Calculated properties

Formula & Symmetry & Case & Functional & Remark & Result & measured \\
\hline
SrAu$_2$Se$_4$ (strontium gold selenide) & I4$_1$/a, #88 & - & PBEsol & - & mean electron mass 0.63 m_e & - \\
cadmium iodide (CdI$_2$) & - & freestanding sheet & r2SCAN+rVV10 & - & electron affinity 3.7 eV & - \\
InGaSe$_2$Te & R3m, #160 & on the lattice of BiGaSe2Te & r2SCAN+D3(BJ) & - & density of states at the Fermi level 0.281 states/eV per atom & - \\
PbZrO2Se & P4/mmm & - & optB88-vdW & - & calculated smallest direct gap 1.145 eV & - \\
Al$_3$InAs$_4$ (aluminum indium arsenide) & P$\bar{4}$3m, #215 & -1% uniaxial strain along [110] & HSE06@PBE & - & calculated band gap 1.9 eV & - \\
bixbyite scandium oxide & - & - & CHGNet 0.3.0 (machine-learned potential) & - & volume 12 Å³/atom & volume = 11.92 Å³/atom (diffraction) \\
Sc$_2$Ru$_3$Cu$_3$C$_2$ (scandium ruthenium copper carbide) & P4mm, #99 & - & PBE & - & energy of formation -0.1 eV/atom & - \\
LaAlTa$_2$O$_8$ (lanthanum aluminum tantalum oxide) & P2, #3 & - & PBE & - & mean distance from the Al site to its 8 nearest neighbours 2.338 Å & - \\
In$_2$SeS & P$\bar{3}$m1, #164 & - & HSE06 & - & calculated band gap 1.2 eV & - \\
TiPdGe (titanium palladium germanide) & P$\bar{6}$2m, #189 & -3% biaxial strain in the (0001) plane, other dimensions held & PBEsol & - & mean distance to the nearest neighbour 2.490 Å; shortest distance from Ti to its first shell of neighbours 2.643 Å; longest distance from Ti to its first shell of neighbours 2.954 Å & - \\
zinc-blende aluminum nitride & - & -2% biaxial strain in the (111) plane & PET-OMAD-S (machine-learned potential) & - & energy relative to the unstrained cell 12.47 meV/atom; mean in-plane stress, positive in tension -9.891 GPa & - \\
HfTiS4 & - & sheet & PBEsol & doubtful & mean electron mass 0.40 m_e & - \\
Rb$_2$Mg$_5$Sn$_3$ intermetallic & I4/mmm, #139 & - & LDA & - & volume 28 Å³/atom & - \\
melilite-type Sr$_2$MgGe$_2$O$_7$ & - & +1% uniaxial strain along [001] & PBE & - & mean electron mass 0.40 m_e & - \\
BaCaHf$_2$O$_6$ (barium calcium hafnium oxide) & Amm2, #38 & on the lattice of BaCaTi2O6 & PBEsol & - & mean distance to the nearest neighbour 2.055 Å; mean distance from the Hf site to its 5 nearest neighbours 1.970 Å & - \\
wurtzite boron arsenide & P6$_3$mc, #186 & - & PBE & - & static permittivity 10 & - \\
indium tantalate (InTaO$_4$) & P$\bar{4}$m2, #115 & at 2 GPa & PBEsol & - & lattice constant a 3.496 Å; lattice constant c 5.386 Å; density 9.073 g/cm³; mean distance to the nearest neighbour 2.018 Å; mean distance from the Ta site to its 4 nearest neighbours 1.956 Å & - \\
SnPtS$_4$ (tin platinum sulfide) & P3m1, #156 & -0.8% biaxial strain in the (0001) plane & PBE+D3(BJ) & doubtful & hole mass (harmonic mean over directions) 1.398 m_e & - \\
HfZrN$_2$ (hafnium zirconium nitride) & P$\bar{6}$m2, #187 & - & PBE & - & volume 12 Å³/atom & - \\
half-Heusler titanium cobalt antimonide & - & +2.4% uniaxial strain along [110], other dimensions held & PBEsol & - & static permittivity 32 & - \\
PtSnS$_2$Se$_2$ & P3m1, #156 & - & PBE+D3(BJ) & - & volume 22 Å³/atom & - \\
SiZrO$_4$ & I$\bar{4}$m2, #119 & - & GLLB-SC & - & calculated band gap 6.1 eV & SiZrO4 (amorphous): band gap = 6.0 eV \\
ZrNbN2 & P4/mmm & - & r2SCAN & doubtful: it includes the strain energy of another functional's geometry & energy of formation -1.5 eV/atom & - \\
GeSi$_7$ & P$\bar{4}$3m, #215 & +1% uniaxial strain along [111] & Tersoff (force field) & - & lowest optical phonon at the zone centre (negative if imaginary) 202.5 cm⁻¹ & - \\
WMoTe$_4$ (tungsten molybdenum telluride) & P$\bar{6}$m2, #187 & - & rev-vdW-DF2 & - & lowest optical phonon at the zone centre (negative if imaginary) 24.12 cm⁻¹ & - \\
rock-salt scandium nitride & - & +3% biaxial strain in the (001) plane & PW91 & - & density of states within about 0.2 eV of the Fermi level 0.019 states/eV per atom & - \\
Tl$_2$OsCl$_3$Br$_3$ & Fmm2, #42 & +1.2% biaxial strain in the (001) plane & PBEsol & - & net moment 0.2 μB/atom & - \\
B2 WMo & Pm-3m & - & PBE & - & density of states within about 0.2 eV of the Fermi level 0.524 states/eV per atom; mean Fermi velocity 6.206 10⁵ m/s; shear modulus (Hill average) 136.6 GPa; Young's modulus (Hill average) 353.0 GPa; elastic constant C11 492.6 GPa; elastic constant C12 177.4 GPa & - \\
Li2Zn3Te4 & P-43m & -0.8% biaxial strain in the (111) plane & PET-MAD-S 1.6 (machine-learned potential) & - & energy relative to the unstrained cell 0.647 meV/atom; mean in-plane stress, positive in tension -0.529 GPa & - \\
rock-salt MgS & Fm-3m & -1.5% biaxial strain in the (001) plane & MACE-MPA-0 (machine-learned potential) & - & volume 17 Å³/atom & unstrained MgS (Fm-3m): volume = 17.61 Å³/atom (diffraction) \\
La$_3$Mn$_3$Sn$_4$ intermetallic & Fdd2, #43 & - & PBE & - & net moment 0.0 μB/atom & - \\
L10 PtMn & - & +4.5% shear strain between [100] and [001] & PBE & - & net moment 0.0 μB/atom & - \\